* Pt4GeSi3 (space group Pm), Sb substituting for Si (site 2 of 3), 1 in 12: PBE electronic DOS in a window of about ±0.4 eV centered on the Fermi energy 0.285 states/eV per atom
* BeGeCTe (space group I212121, orthorhombic), under +3% of biaxial strain in the (010) plane (on the ordered crystal's own axes): PBEsol (remark: doubtful: the average over energy may be far from the value at the Fermi level itself, and can even change the other way) electronic DOS in a window of about ±0.4 eV centered on the Fermi energy 0.190 states/eV per atom
* InGaAlAs3 (space group P3m1), neutral As-on-In antisite, 24-atom cell, from the pure elements: PBEsol defect formation energy 1.4 eV
* Mo2S3Se (space group P3m1, trigonal), point defect S_Mo^0 (next to 6 S), 24-atom cell, from the pure elements: LDA (remark: doubtful: it includes the strain energy of another functional's geometry) defect formation energy 6.2 eV
* WSSe (space group R3m), sheet, 2 layers: r2SCAN+rVV10 (remark: doubtful) electron affinity 4.6 eV
* Au(001) surface (space group Fm-3m, cubic), 16.3 Å film: revPBE calculated E_gap 0.0 eV [experimental value: bulk Au (Fm-3m): band gap = 0 eV (a metal, no gap)]
* normal spinel TiMg2O4, point defect Mg_Ti^0, 28-atom cell, from the pure elements: SevenNet-0+D3(BJ) (machine-learned potential) defect formation energy 6.8 eV
* tetragonal SiS2(110) surface (space group I-42d, tetragonal), 9.5 Å film: r²SCAN E_surf 0.7 J/m²
* Ge4SSe3 (space group Pm, monoclinic): rev-vdW-DF2 Voigt–Reuss–Hill shear modulus 19.62 GPa, VRH-averaged elastic modulus E 48.04 GPa, VRH Poisson's ratio 0.224
* InKS2 (space group R-3m, rhombohedral): r²SCAN ΔHf -1.1 eV/atom
* SiGe (space group P63/mmc, hexagonal): PBEsol calculated E_gap 0.3 eV [experimental value: Si0.5Ge0.5 (alloy, amorphous): optical gap = 1.43 eV (film, hydrogenated a-Si,Ge:H, about 50 at.% Ge, magnetron sputtered, Tauc plot)]
* marcasite-type CuSe2, point defect Cu_Se^0, 24-atom cell, Se-rich: PBEsol defect formation energy 1.5 eV
* α-quartz SiO2: HSE06 calculated E_gap 7.7 eV [experimental value: band gap = 9.0 eV (quartz, approximate)]
* Ta2O5(010) surface (space group Cmmm, orthorhombic), 13.1 Å film: PBE ionization potential 5.6 eV
* In2O3 (space group C2/m, monoclinic): SevenNet-0 (machine-learned potential) ΔHf -1.5 eV/atom [experimental value: In2O3 (cubic, Ia-3): formation enthalpy = -925.79 kJ/mol (298.15 K)]
* NaCl-type CsF(110) surface, 8.5 Å film: HSE06 ionization potential 6.5 eV